- monoclinic CuIr2La2 in C2/m, No. 12, point defect Hf_La, 1 of 12 replaced: rMS-RPBEl electronic density of states near the Fermi level (within about 0.4 eV) 0.610 states/eV per atom
- rhombohedral Au6Cu7 in R-3m, No. 166, point defect Ag_Au (16-fold site), 1 of 24 replaced: OFR2 electronic density of states near the Fermi level (within about 0.4 eV) 0.310 states/eV per atom
- Ti3Cu4 in I4/mmm: optPBE-vdW electronic density of states near the Fermi level (within about 0.4 eV) 0.587 states/eV per atom, spin polarization near the Fermi level 2.28 %, largest single-site spin moment (m_max) 0.297 μ_B; vs measured: ordered moment 0.17 μB (single crystal, for Ti, 5 K, single-crystal neutron diffraction)
- TiNbW2Al12 in Pmmm, neutral Al vacancy (site 1 of 6), 32-atom cell: HSE03 electronic density of states near the Fermi level (within about 0.4 eV) 0.184 states/eV per atom
- tetragonal La2N2Ni in I4/mmm, No. 139, point defect V_Ni^{0}, 25-atom host supercell: r2SCAN electronic density of states near the Fermi level (within about 0.4 eV) 0.375 states/eV per atom
- tetragonal AgBa2Sb4Zn3 in P-4m2, No. 115, point defect Sn_Sb (site 1 of 3), 25% Sn-doped: optB88-vdW electronic density of states near the Fermi level (within about 0.4 eV) 0.235 states/eV per atom
- rhombohedral La2Rh9Sr in R-3m, No. 166: PBEsol electronic density of states near the Fermi level (within about 0.4 eV) 1.047 states/eV per atom
- hexagonal HfSe in P6_3/mmc, No. 194, point defect V_Se^{0}, 36-atom host supercell: PBEsol electronic density of states near the Fermi level (within about 0.4 eV) 0.383 states/eV per atom
- trigonal CuHfZn in P31m, No. 157, point defect Mg_Zn, 1 of 9 replaced: SCAN+rVV10 electronic density of states near the Fermi level (within about 0.4 eV) 0.574 states/eV per atom
- Zr4CuN2 in P21/m: vdW-DF electronic density of states near the Fermi level (within about 0.4 eV) 0.516 states/eV per atom
- monoclinic As4CaHfY2 in P2/m, No. 10: AM05 electronic density of states near the Fermi level (within about 0.4 eV) 0.171 states/eV per atom
- orthorhombic Al3Ba2Ga4Mg in C222, No. 21, point defect Ge_Ga (site 3 of 3), 1 of 12 replaced: r2SCAN electronic density of states near the Fermi level (within about 0.4 eV) 0.270 states/eV per atom